Simulation summary

At the HSE06 hybrid DFT level, Ba3Sc2Cu2O5S2 [I4/mmm] (-2.25% uniaxial strain along [001]) shows a calculated minimum direct energy gap of 2.966 eV. When unstrained Ba3Sc2Cu2O5S2 (I4/mmm) is measured, the band gap is 3.24 eV (powder, diffuse reflectance).

According to r2SCAN+rVV10, Ge2As2Te5 [P-3m1] (-2.4% biaxial strain in the (10-10) plane) has a frequency of the lowest Γ-point optical mode (negative values denote imaginary frequencies) of -83.35 1/cm.

At the DFT (PBEsol) level, RbSeTl [R3m] shows a frequency of the lowest Γ-point optical mode (negative values denote imaginary frequencies) of 65.25 1/cm, an average ε∞ of 6.085 and a n_avg (long-wavelength limit, mean over directions) of 2.467.

According to PBEsol+D3(BJ)-ATM, Cl4Cs2I2Sn [I4/mmm] has a bulk modulus B0 of 17 GPa.

At the DFT (PBEsol) level, Ca5Pd [P-62m] (remark: without LO-TO splitting) shows a maximum zone-center phonon frequency (no LO-TO splitting) of 209 1/cm.

According to mBEEF, Co3O5Sr2 [Immm] (remark: doubtful: it includes the strain energy of another functional's geometry) has an E_form of -1.78 eV per atom.

According to r2SCAN meta-GGA, AlNbO4 [Pnc2] (remark: without LO-TO splitting) has a maximum zone-center phonon frequency (no LO-TO splitting) of 883 1/cm.

At the DFT (PBEsol) level, Hf3ScTi4As4 [I4mm] shows a bulk modulus B0 of 146 GPa.